Simulation summary

Q: What does r2SCANh give for ordered GaAs0.875Sb0.125 in No. 146 (on the lattice of In8As7Sb) (remark: doubtful: the k-points may have missed a band edge, or a crossing of bands)?
A: The computed direct gap Eg,dir is 0.441 eV.

Q: What does HSE06 give for ordered NaSe0.5S0.5 in No. 186 (-0.8% biaxial strain in the (10-10) plane)?
A: The computed direct gap Eg,dir is 1.879 eV, the hole effective mass mh* harmonically averaged over directions is 0.878 m₀, the E_strained − E_unstrained is 0.755 meV atom⁻¹ and the avg. in-plane stress (+ = tension) is -0.370 GPa.

Task: estimate the HSEsol result for ZrSn2S4Se2 in No. 12.
Answer: computed direct gap Eg,dir 1.290 eV

Q: What does r2SCAN+D3(BJ) give for C6Cl4S4 in No. 14 (+1.2% uniaxial strain along [001])?
A: The computed direct gap Eg,dir is 1.230 eV.

Measurements on BaNb2O6 (C2221) find a band gap of 3.77 eV (powder, diffuse reflectance).
Task: estimate the M06-SX result for BaNb2O6 (barium metaniobate) in No. 51.
Answer: computed direct gap Eg,dir 4.510 eV and median of the energy distribution of optical transitions 9.121 eV

Q: What does HSE06 give for MgSc2SnO6 in No. 187?
A: The computed direct gap Eg,dir is 2.655 eV.

Task: estimate the HISS+SOC result for Ba4Zr3Se10 in I4/mmm.
Answer: computed direct gap Eg,dir 1.273 eV

Q: What does HSE06@PBE give for In4GaAlN6 in P3 (+1.5% shear strain between [11-20] and [1-100])?
A: The computed direct gap Eg,dir is 1.384 eV.

Q: What does DD-PBE0 give for Na2SrBe2F8 in R-3m (+3.6% shear strain between [11-20] and [1-100])?
A: The computed direct gap Eg,dir is 13.17 eV.

Q: What does HISS give for Ba3MgTa2O9 in P-3m1?
A: The computed direct gap Eg,dir is 5.916 eV and the hole effective mass mh* harmonically averaged over directions is 1.224 m₀.

Task: estimate the HSE06+D3 result for ordered LaInSe0.5S2.5 in No. 8.
Answer: computed direct gap Eg,dir 1.274 eV

Q: What does N12-SX give for Rb2Al2BiAsH2 in No. 6 (-0.8% uniaxial strain along [010])?
A: The computed direct gap Eg,dir is 2.022 eV.